## RuCu3Si3 [P-1]
r2SCAN results
E_f: -0.2 eV per atom

## Ca2CuIn [Cm]
r2SCAN results
E_f: -0.3 eV per atom

## YZnGaO4 [C2/c]
r2SCAN results
E_f: -2.6 eV per atom

## Co3Ni4 [I4/mmm]
r2SCAN results
E_f: 0.0 eV per atom

## SrCa4Si2 [P4/nmm]
r2SCAN results
E_f: -0.3 eV per atom

## Nb4VN5 [P63/mmc]
r2SCAN results
E_f: -1.3 eV per atom

## TiTaO3 [Pmn21]
r2SCAN+U results
E_f: -2.9 eV per atom

## In2SnO2 [Pbcm]
r2SCAN+rVV10 results
E_f: -1.2 eV per atom

## TiGeMoS4 [P321]
r2SCAN+rVV10 results
E_f: -1.0 eV per atom

## TiSeF8 [Immm]
r2SCAN+rVV10 results
E_f: -2.5 eV per atom

## ZnScGaZrN4 [R3m]
r2SCAN results
E_f: -1.3 eV per atom

## Cs3PrN2 [P-421m]
r2SCAN results
E_f: -0.4 eV per atom

## KYbZnTa2N5 [Cc]
HSE06 results
E_f: -0.9 eV per atom

## Cu4TaO4 [P2/c]
r2SCAN results
E_f: -1.4 eV per atom

## Cr2Si [P31m]
r2SCAN results
E_f: -0.1 eV per atom

## AgRuS3 [P21], non-spin-polarized
r2SCAN+rVV10 results
E_f: -0.4 eV per atom

## ErFe4P2 [P42/mnm]
r2SCAN results
E_f: -0.7 eV per atom

## MnP-type iron monophosphide
r2SCAN results
E_f: -0.5 eV per atom
experiment: formation enthalpy = -28 kcal/mol (298 K)

## CuCo2Se2 [P-4m2]
r2SCAN results
E_f: -0.1 eV per atom

## MgGa2O2 [C2/m]
r2SCAN results
E_f: -1.6 eV per atom

## Dy3Mn2Si3 [Cmcm]
r2SCAN results
E_f: -0.7 eV per atom

## Ruddlesden–Popper Sr3V2O7 [I4/mmm]
r2SCAN+U results
E_f: -3.0 eV per atom

## TiNbSn2 [R-3m]
r2SCAN results
E_f: -0.3 eV per atom

## Ge3Si [R-3m]
r2SCAN results
E_f: 0.2 eV per atom

## Ge7S12F4 [P-4]
r2SCAN+rVV10 results
E_f: -0.9 eV per atom

## Be2PCl [I-42d]
r2SCAN results
E_f: -0.7 eV per atom

## CaMo [P21/m]
r2SCAN results
E_f: 0.1 eV per atom

## MgSiO2(TeO3) [P-1]
r2SCAN+rVV10 results
E_f: -2.3 eV per atom

## YCu [Pm-3m]
r2SCAN results
E_f: -0.2 eV per atom
experiment: formation enthalpy = -39 kJ/mol

## Bi2SiS5 [P-1]
r2SCAN+rVV10 results
E_f: -0.5 eV per atom

## V2ZnSn2 [C2/m]
r2SCAN results
E_f: 0.1 eV per atom

## BiGaZrO5 [P-1]
r2SCAN+rVV10 results
E_f: -2.5 eV per atom